Simulation summary

compound, symmetry, system, method, remark, result, experiment
ordered HgS0.6Se0.4, R3m, -, PET-MAD-S 1.6+D3(BJ) (machine-learned potential), without LO-TO splitting, ω_max(Γ) 275 1/cm, -
Mg2CuZnO4, P4/mmm, -, DFT (LDA), doubtful: it includes the strain energy of another functional's geometry, E_form -2.1 eV atom⁻¹, -
In2GaAlSb4, Cm, "biaxial ε∥ = +1.5%, (001) plane", DFT-PBE, -, maximum distance from Al to its first-shell neighbors 2.747 Å; lattice strain perpendicular to the (001) planes -1.216 %, -
Mg2Zn3S5, R3m, -, MACE-MPA-0 (machine-learned potential), -, average volume per atom 21 Å3/atom, -
Fe6GaSb, P-6m2, spin polarization neglected, DFT-PBE, -, DOS within ~0.2 eV of EF 2.612 states/eV per atom, -
Ge3Si3N8, R3, +0.75% uniaxial strain along [0001], DFT-PBE, -, average volume per atom 11 Å3/atom, -
FeRuCo6Si8, R3, -, SevenNet-l3i5 (machine-learned potential), -, average volume per atom 11 Å3/atom, -
HfZrN, Cmmm, -, DFT-PBEsol, -, electronic DOS g(EF) 0.471 states/eV per atom, -
InGa4AlSb6, P3m1, -, MACE-MPA-0 (machine-learned potential), -, lowest zone-centre optic mode frequency (negative when imaginary) 27.23 1/cm, -
ordered W0.75Mo0.25O3, P4mm, -, DFT-r2SCAN, -, E_form -2.2 eV atom⁻¹, -
Cr6Cu2CN, Fm-3m, "biaxial ε∥ = +3.6%, (111) plane", DFT-PBE, -, average volume per atom 11 Å3/atom, -
Sb2STe2, -, "2D form, -0.75% in-plane biaxial strain", PET-OMat-S+D3(BJ) (machine-learned potential), -, total energy per atom referenced to zero strain 0.693 meV/atom; mean in-plane stress (σxx + σyy)/2 (negative in compression) -0.496 N/m, -
Co6Pd, P-3m1, -, MEAM (force field), -, bulk modulus B 212 GPa, -
Ag2SnBr6, Fm-3m, -, DFT-PBEsol, -, crystal density 5.236 g/cm³; mean nearest-neighbour (NN) spacing 2.798 Å; lattice constant a 10.11 Å; average Ag-site bond length (12 nearest neighbors) 3.574 Å, -
GaBNP, P-6m2, external pressure of 1 GPa, DFT (LDA), -, theoretical min. direct gap 0.737 eV, -
SrCaRu2O6, Amm2, "+1.6% uniaxial strain along [001], other dimensions held", AM05, doubtful, maximum local spin moment 0.000 Bohr magnetons, -
hcp iron, P63/mmc, "biaxial ε∥ = +1.5%, (0001) plane", MEAM (force field), without LO-TO splitting, ω_max(Γ) 258 1/cm, -
B20 MnSi, P213, -, DFT (LDA), -, DOS within ~0.2 eV of EF 0.685 states/eV per atom; spin polarisation near the Fermi level -39.97 %; maximum local spin moment 1.101 Bohr magnetons, "ordered moment = 0.4 μB (cubic B20, for Mn, helimagnetic ordered state)"
MgCo2Sn2S2, C2/m, -, DFT-PBE, -, magnetic moment 0.1 μ_B/atom, -
BeGeCTe, I212121, -, DFT-PBEsol, -, lattice constant a 4.908 Å; unit-cell parameter b 4.972 Å; unit-cell edge length c 10.88 Å; crystal density 5.534 g/cm³; mean nearest-neighbour (NN) spacing 2.074 Å; shortest center-to-vertex distance in the Te coordination polyhedron 2.537 Å, -
TaAl12, Im-3, -, revTPSS, -, average volume per atom 17 Å3/atom, -
BaB6, Pm-3m, "-3.6% biaxial strain in the (110) plane, other dimensions held", DFT-PBEsol, -, total energy per atom referenced to zero strain 38.08 meV/atom; ⟨σ∥⟩ (tension positive) -16.67 GPa, -
CdRhGe3, I4mm, -, DFT-PBEsol, -, average volume per atom 18 Å3/atom, -
BC8 silicon, -, external pressure of 1.5 GPa, DFT-PBE, -, lattice constant a 6.618 Å; crystal density 2.574 g/cm³; mean nearest-neighbour (NN) spacing 2.342 Å; shortest center-to-vertex distance in the Si coordination polyhedron 2.342 Å; maximum distance from Si to its first-shell neighbors 2.379 Å; ΔV/V -1.977 %, "Si (BC8, Ia-3): a = 6.64 Å (phase formed at high pressure); Si (Si-III (gamma), cubic, Ia-3): density = 2.559 g/cm³ (metastable, after pressure release)"
La2FeAlO6, Fm-3m, -, DFT-PBE, -, maximum local spin moment 4.012 Bohr magnetons, -
ZnAuInO4, R3m, -, DFT-PBE, doubtful: it includes the strain energy of another functional's geometry, E_form -0.8 eV atom⁻¹, -
L12 LiAl3, -, under +6.75% shear between [001] and [110], DFT-PBE, -, DOS within ~0.2 eV of EF 0.326 states/eV per atom; total energy per atom referenced to zero strain 9.691 meV/atom; shear stress 2.863 GPa, -
2H delafossite copper indium oxide, -, "+3% strain along the [0001] axis, no transverse cell relaxation", DFT-HSE06, -, theoretical min. direct gap 2.383 eV, -
zinc-blende InP, F-43m, -0.75% uniaxial strain along [110], Vashishta (force field), -, average volume per atom 25 Å3/atom, unstrained InP (F-43m): volume = 25.03 Å³/atom (diffraction)
NbW, Pm-3m, -, DFT-PBEsol, -, DOS within ~0.2 eV of EF 0.581 states/eV per atom; ⟨vF⟩ 8.256 10⁵ m/s; total-energy difference E − E_Cmmm 7.36 meV/atom, -
Ti4S7Te, Pm, -, PBE+D3(BJ), -, DOS within ~0.4 eV of EF 0.451 states/eV per atom, -
MgZn2O3, Cm, -, MACE-MPA-0 (machine-learned potential), -, configurational energy (Imm2 ordering taken as zero) -0.872 meV/atom, -